Computed values

compound; space group; system; experiment; method; remark; result
L10 NiFe; P4/mmm; uniaxial strain ε = +3% along [100]; unstrained NiFe (alloy, Fm-3m): ordered moment = 2.6 μB (for Fe, neutron diffuse scattering); WC; -; "density of states within about 0.2 eV of the Fermi level 0.690 states/eV per atom; mean Fermi velocity 4.194 10⁵ m/s; spin polarisation near the Fermi level -49.86 %; largest spin moment on one atom 2.654 μB"
V3MoN4; P-6m2; -; -; PBEsol; -; energy of formation -1.19 eV per atom
HfZr2WN4; Pmm2; -; -; r2SCAN+rVV10; -; calculated band gap 0.00 eV
Pb2HgSTe2; P-3m1; -; -; HSE06; doubtful; calculated smallest direct gap 1.095 eV
CsCO3; R-3c; -; -; HSE06; without LO-TO splitting; top optical phonon 1457 cm⁻¹
VRhGe; F-43m; on the lattice of VCoGe; -; PBEsol; -; calculated band gap 0.24 eV
GeS2; Fdd2; shear strain of +4.5% between the [001] and [010] directions; unstrained GeS2 (phase not stated): band gap = 3.4 eV; PBE0; -; calculated band gap 4.32 eV
MgAlIn2; I-4m2; -; -; r2SCAN; -; lowest optical phonon at the zone centre (negative if imaginary) 83.93 cm⁻¹